Computed values

r2SCAN+SOC gives Sn3HfSSe7 (space group Cm) (remark: doubtful: the gap is so narrow that the bands may be crossed or inverted) a theoretical VBM–CBM gap of 0.13 eV.
HSE predicts that Cr2N5Nb2Ta (space group Imm2) (at 10 GPa) has a theoretical VBM–CBM gap of 0.00 eV.
GW (G0W0 from PBE) predicts that SSeSn (space group P6_3mc) (ε_biax = +2% in the (0001) plane) has a theoretical VBM–CBM gap of 1.30 eV. Experimentally, SSeSn (alloy, P-3m1) has a band gap of 1.59 eV (nanostructure, diffuse reflectance).
BEEF-vdW gives Co4PtCu (space group Pmm2) a theoretical VBM–CBM gap of 0.00 eV.